First-principles data

With r2SCAN, we obtain for Cd5SeTe4 (space group I4/mmm) (at 2 GPa) an average volume per atom of 26.3 Å^3/atom.

With bond-order (force field), we obtain for CdZnTe<sub>2</sub> (space group #115) (-2% biaxial strain in the (001) plane) an average volume per atom of 30.1 Å^3/atom.

With r²SCAN+D3(BJ), we obtain for BaIn2Al2 (space group Imm2) (+3.6% biaxial strain in the (001) plane, other dimensions held) a calculated E<sub>g</sub> of 0.00 eV.

Calculations on Fe2RhCo (space group Cmmm) with PBEsol yield a cell parameter along the b axis of 11.62 angstrom, a mass density of 9.373 g/cm³ and an average nearest-neighbour interatomic distance of 2.480 angstrom.

With AM05, we obtain for L12 TiPt3 (space group Pm-3m) (+1.2% biaxial strain in the (001) plane) an electronic density of states near the Fermi level (within about 0.2 eV) of 0.391 states/eV per atom, an avg. Fermi velocity v<sub>F</sub> of 2.706 10⁵ m/s, an E(ε) − E(0) of 4.434 meV/atom and an average in-plane stress (tensile positive) of 3.941 GPa.

Calculations on Sn4S4Se3Te (space group Pm) (on the lattice of W4S4Se3Te) with r²SCAN+rVV10 yield an electronic density of states near the Fermi level (within about 0.4 eV) of 0.411 states/eV per atom.

With GLLB-SC, we obtain for Mg<sub>3</sub>ZnCd<sub>2</sub>S<sub>3</sub>Se<sub>3</sub> (space group #8) (+3% uniaxial strain along [010]) an effective mass of electrons of 0.21 m₀.

With PET-OMat-S (machine-learned potential), we obtain for marcasite FeTe2 (space group Pnnm) (-1% uniaxial strain along [010]) an average volume per atom of 21.1 Å^3/atom. Experimentally, unstrained FeTe2 (Pnnm) has a volume of 21.44 Å³/atom (diffraction).

Calculations on Y<sub>3</sub>Ni<sub>6</sub>Si<sub>2</sub> (space group #229) (+1.2% uniaxial strain along [111]) with SevenNet-0 (machine-learned potential) yield an E(ε) − E(0) of 1.010 meV/atom and a σ (uniaxial, tension positive) of 1.733 GPa.

With PBE, we obtain for SrAl<sub>6</sub>ZrO<sub>12</sub> (space group #5) (-2% biaxial strain in the (100) plane) an average volume per atom of 12.2 Å^3/atom.

With MACE-MPA-0+D3(BJ) (machine-learned potential), we obtain for Al<sub>4</sub>PAsSb<sub>2</sub> (space group #8) (-1% biaxial strain in the (100) plane) (remark: without LO-TO splitting) an ω<sub>max</sub>(Γ) of 422 cm⁻¹.

With EAM (force field), we obtain for Mg4Ag3Au (space group Im-3m) (-2.25% biaxial strain in the (001) plane) an E(ε) − E(0) of -1.581 meV/atom and an average in-plane stress (tensile positive) of 0.624 GPa.

Calculations on delta-TiH<sub>2</sub> (-1.2% uniaxial strain along [111]) with r2SCAN yield a minimum optical phonon frequency ω<sub>min</sub> at the Γ point (imaginary modes negative) of 1079 cm⁻¹.

With PET-OMAD-S (machine-learned potential), we obtain for WTi<sub>3</sub>C<sub>4</sub> (space group #166) (+1.6% biaxial strain in the (10-10) plane, other dimensions held) an E(ε) − E(0) of 9.878 meV/atom and an average in-plane stress (tensile positive) of 9.578 GPa.

With PET-MAD-S 1.6 (machine-learned potential), we obtain for Ni<sub>5</sub>Ge<sub>3</sub> (space group #15) (-2% biaxial strain in the (100) plane) an average volume per atom of 11.9 Å^3/atom.

With PBE, we obtain for Sn6SiO8 (space group P63mc) (+1% uniaxial strain along [0001], other dimensions held) an E(ε) − E(0) of 0.193 meV/atom and a σ (uniaxial, tension positive) of 0.648 GPa.

Calculations on cubic MnZrF<sub>6</sub> (space group #225) with PBE yield a mass density of 3.012 g/cm³, an average nearest-neighbour interatomic distance of 2.039 angstrom, a unit-cell parameter a of 8.309 angstrom and an average nearest-neighbor distance at the 6-coordinate Mn site of 2.128 angstrom. Experimentally, it has a density of 3.177 g/cm³ (cubic, ordered ReO3 type, X-ray density) and a = 8.162 Å (cubic, ordered ReO3 type, X-ray powder diffraction).

Calculations on Li<sub>2</sub>AgBi (space group #216) (+1.5% uniaxial strain along [001], other dimensions held) with LDA yield an electronic density of states near the Fermi level (within about 0.2 eV) of 0.077 states/eV per atom.

With PBEsol, we obtain for Y<sub>2</sub>MnIrPb<sub>2</sub> (space group #115) a mass density of 10.19 g/cm³, an average nearest-neighbour interatomic distance of 2.888 angstrom, a unit-cell parameter a of 4.404 angstrom, a unit-cell parameter c of 7.049 angstrom and an average nearest-neighbor distance at the 12-coordinate Ir site of 2.984 angstrom.

Calculations on Ti<sub>6</sub>IrPd (space group #187) with PBEsol yield a calculated E<sub>g</sub> of 0.00 eV.

With PBEsol, we obtain for SrZnVO4 (space group I4mm) (remark: doubtful: it includes the strain energy of another functional's geometry) an E<sub>f</sub> of -2.16 eV/atom.

With PBE+D3(BJ), we obtain for InGaSSe (space group P3m1) (+4.5% biaxial strain in the (0001) plane) an average volume per atom of 26.9 Å^3/atom.

Calculations on PbNi<sub>3</sub>SnS<sub>2</sub> (space group #166) (-1.2% biaxial strain in the (0001) plane) with rSCAN yield an electronic density of states near the Fermi level (within about 0.2 eV) of 0.507 states/eV per atom.

Calculations on HfSi<sub>3</sub>O<sub>8</sub> (space group #42) with r2SCAN yield an E<sub>f</sub> of -3.15 eV/atom.